First-principles data

| formula | functional | cell volume per atom [Å3/atom] | expt. |
|---|---|---|---|
| VO2(R) | vdW-DF | 10 | volume = 9.77 Å³/atom (diffraction) |